Computed values

At the r2SCAN+D3 level, ytterbium [Fm3̄m] shows a V/N of 34.0 Å³/atom. Measurements on Yb (P63/mmc) find a volume of 41.63 Å³/atom (diffraction).
At the revPBE+D3 level, ammonium chloride phase III shows a V/N of 9.2 Å³/atom.
At the revTPSS level, β-germanium disulfide (remark: it relaxed far from the starting structure) shows a V/N of 34.6 Å³/atom. When GeS2 (P21/c) is measured, the volume is 25.78 Å³/atom (diffraction).
According to revPBE+D3, Tl2Te [C2/c] has a V/N of 32.6 Å³/atom. In experiments on Tl2Te (C2/c), the volume is 32.68 Å³/atom (293 K, diffraction).
According to B3LYP, calcium fluoride phosphate [P6₃/m] has a V/N of 12.8 Å³/atom. When it is measured, the volume is 12.47 Å³/atom (diffraction).
According to revPBE, Ba2SmInSe5 [Cmc21] has a V/N of 32.4 Å³/atom. In experiments on Ba2SmInSe5 (Cmc21), the volume is 29.67 Å³/atom (153 K, diffraction).
At the optB88-vdW level, CaBi₂ [Cmcm] shows a V/N of 31.1 Å³/atom. When it is measured, the volume is 30.82 Å³/atom (diffraction).
At the revPBE level, 2-manganese tetraphosphide shows a V/N of 14.8 Å³/atom. When MnP4 (P-1) is measured, the volume is 14.61 Å³/atom (diffraction).
At the DFT (PBEsol) level, gallium phosphide shows a V/N of 20.2 Å³/atom. In experiments on it, the volume is 20.24 Å³/atom (diffraction).
According to SCAN, LiCrGe2O6 [P21/c] has a V/N of 10.8 Å³/atom. Measurements on LiCrGe2O6 (P21/c) find a volume of 10.79 Å³/atom (295 K, diffraction).
According to DFT (r2SCAN), LaCuOSe [P4/nmm] has a V/N of 18.1 Å³/atom. In experiments on it, the volume is 18.19 Å³/atom (diffraction).
At the DFT (PBEsol) level, L21 Co₂MnSi shows a V/N of 10.7 Å³/atom. Experiment gives it a volume of 11.09 Å³/atom (diffraction).
At the HSEsol level, B1 barium selenide shows a V/N of 35.4 Å³/atom. Experiment gives it a volume of 35.94 Å³/atom (diffraction).
According to BLYP, orthorhombic perovskite lanthanum indate has a V/N of 15.0 Å³/atom. As measured, LaInO3 (Pnma) has a volume of 13.97 Å³/atom (295 K, diffraction).
According to r2SCAN+D3, alunite (KAl₃(SO₄)₂(OH)₆) has a V/N of 9.2 Å³/atom. In experiments on it, the volume is 9.42 Å³/atom (diffraction).
At the hybrid DFT (HSE06) level, strontium zirconate [Pnma] shows a V/N of 13.8 Å³/atom. In experiments on it, the volume is 13.79 Å³/atom (diffraction).
At the r2SCAN0 level, calcium fluoride [Fm3̄m] shows a V/N of 13.3 Å³/atom. Experiment gives it a volume of 13.59 Å³/atom (298 K, diffraction).
According to AM05, Mg7Si4O14(OH)2 [C2] has a V/N of 9.4 Å³/atom. As measured, Mg7Si4O14(OH)2 (Pmma) has a volume of 9.28 Å³/atom (diffraction).
According to r2SCAN+D4, platinum(II) sulfide [P4₂/mmc] has a V/N of 18.5 Å³/atom. Experimentally, it has a volume of 18.36 Å³/atom (diffraction).
At the HSEsol level, YFe₃ [R3̄m] shows a V/N of 16.2 Å³/atom.
At the hybrid DFT (HSE06) level, cesium dihydrogen phosphate [P2₁/m] shows a V/N of 15.0 Å³/atom. Experiment gives it a volume of 14.67 Å³/atom (diffraction).
According to r2SCAN0, MgNi₃C [Pm3̄m] has a V/N of 10.6 Å³/atom.
According to HSEsol, SrGe2 [P-3m1] has a V/N of 24.6 Å³/atom. In the lab, it shows a volume of 25.11 Å³/atom (diffraction).
According to PET-OMATPES (a learned potential that was trained on r2SCAN), at its own relaxed structure and not DFT's, LuNi [Pnma] has a V/N of 18.3 Å³/atom.
According to r2SCAN+D4, Tl₂Cu₂SnS₄ [Ibam] has a V/N of 22.6 Å³/atom. In the lab, Tl2Cu2SnS4 (Ibam) shows a volume of 22.58 Å³/atom (175 K, diffraction).
According to HSE06+D3, tetragonal lanthanum dicarbide [I4/mmm] has a V/N of 16.4 Å³/atom. Experiment gives it a volume of 16.95 Å³/atom (diffraction).
According to DFT (PBEsol), beta-lithium gallate has a V/N of 10.8 Å³/atom. When it is measured, the volume is 10.75 Å³/atom (diffraction).
At the PBE0 level, CaSi2B2O8 [Pnma] shows a V/N of 10.5 Å³/atom. In the lab, it shows a volume of 10.45 Å³/atom (298 K, diffraction).
At the PBE+U level, chromium(III) oxychloride [Pmmn] shows a V/N of 18.5 Å³/atom.
At the HSEsol level, BiVO2(SeO3)2 [P21/c] shows a V/N of 13.4 Å³/atom. Experimentally, it has a volume of 13.71 Å³/atom (293 K, diffraction).
At the DFT (PBEsol) level, AlB2-type holmium diboride shows a V/N of 11.6 Å³/atom. When HoB2 (P6/mmm) is measured, the volume is 11.85 Å³/atom (diffraction).
At the r2SCAN+rVV10 level, B20 cobalt monosilicide [P2₁3] shows a V/N of 10.5 Å³/atom.